According to r2SCAN+rVV10, Bi6SnTe10 in R-3m, #166 has a compression modulus of 31 GPa. According to r²SCAN, La3Ga5GeO14 in P321 has a compression modulus of 147 GPa. According to r2SCAN+U, Zn2Mn9O13 in P-1, #2 has a compression modulus of 118 GPa. According to r²SCAN, ordered ScMg0.2Zn0.8 in P4/mmm, #123 has a compression modulus of 72 GPa. At the r²SCAN level, CaCu2S2 in I4_1/amd, #141 shows a compression modulus of 50 GPa. At the r²SCAN level, Sc4Co2Au in R-3m, #166 shows a compression modulus of 83 GPa. At the r²SCAN level, ScMnNi in Imma, #74 shows a compression modulus of 111 GPa. At the r²SCAN level, Y2AlSiC in P2_1/m, #11 shows a compression modulus of 91 GPa. According to r2SCAN+rVV10, TiAsS4 in P2/m has a compression modulus of 39 GPa. At the r²SCAN level, Sr7CaRh2O12 in R32, #155 shows a compression modulus of 108 GPa. According to r²SCAN, Zr4RhPd in Cmmm has a compression modulus of 136 GPa. According to r²SCAN, berthierite (FeSb2S4) in Pnma has a compression modulus of 33 GPa. As measured, it has a bulk modulus of 37.2 GPa (single crystal, 295 K, single-crystal X-ray diffraction to 8 GPa). According to r²SCAN, Zr5AgIn3 in P6_3/mcm, #193 has a compression modulus of 103 GPa. According to r²SCAN, Ca2RhCu3 in R-3m, #166 has a compression modulus of 90 GPa. At the r²SCAN level, Mg4PdAu2 in R-3m, #166 shows a compression modulus of 79 GPa. At the r²SCAN level, Pd8Au3 in C2/m, #12 shows a compression modulus of 175 GPa.